Calculated properties

According to rev-vdW-DF2, rhombohedral SnGe3Se2Te2 in R3m (under uniaxial strain of -0.75% in the [1-100] direction) has a conduction-band effective mass of 0.34 mₑ.
At the r²SCAN level, tetragonal La4SnSe3 in I4/mmm (under uniaxial strain of -0.75% in the [110] direction) shows an average DOS within approximately ±0.2 eV of the Fermi level of 0.426 states/eV per atom, a strain energy of 0.425 meV per atom and a uniaxial stress σ (positive in tension) of -0.564 GPa.
According to LDA, triclinic C8H5ClN4 in P-1 has a calculated E_g of 2.43 eV.
At the LDA level, tetragonal FeCo4Zn2Sn in P4/mmm shows an average volume per atom of 11.6 Å³ per atom.
At the PBEsol level, monoclinic TaNb3As2Bi2 in Cm shows an average volume per atom of 19.7 Å³ per atom.
According to MACE-MPA-0 (machine-learned potential), cubic TiTaFePt in F-43m has an elastic stiffness coefficient c11 of 144.5 GPa, an elastic stiffness coefficient c12 of 188.6 GPa and an elastic stiffness coefficient c44 of 24.89 GPa.
According to N12, rhombohedral PdAu2Al4 in R-3m has a formation energy per atom of -0.28 eV atom⁻¹.
According to HSE06, infinite-layer SrCuO2 in P4/mmm (ε_biax = -1.2% in the (100) plane) has a calculated E_g of 0.00 eV. Measurements on SrCuO2 (Cmcm) find an optical gap of 1.42 eV (roughly, for light polarised along the Cu–O chains, at 300 K, by optical absorption and photoreflectance, on a single crystal).